{"compound": "bismuth selenobromide (BiSeBr)", "space_group": "P63mc", "method": "HSE06+D3", "atomic volume [Å³ per atom]": 32.3}
{"compound": "B2 VRu", "expt.": "volume 13.50 Å³/atom (diffraction)", "method": "PET-OMAD-S (machine-learned potential)", "atomic volume [Å³ per atom]": 13.1}